Simulation summary

We ran r2SCAN meta-GGA on In2Li7 in #164 and found that its atomic volume is 18.4 Å³ per atom.
When GaCo6B2 in #71 is calculated with r2SCAN meta-GGA, the atomic volume is 9.6 Å³ per atom.
When Tl2CN2 in P-1 is calculated with r2SCAN+rVV10, the atomic volume is 19.6 Å³ per atom.
In experiments on (C6H18N2)Cl2 (P-1), the volume is 9.35 Å³/atom (293 K, diffraction). When (C6H18N2)Cl2 in #2 is calculated with r2SCAN+rVV10, the atomic volume is 8.4 Å³ per atom.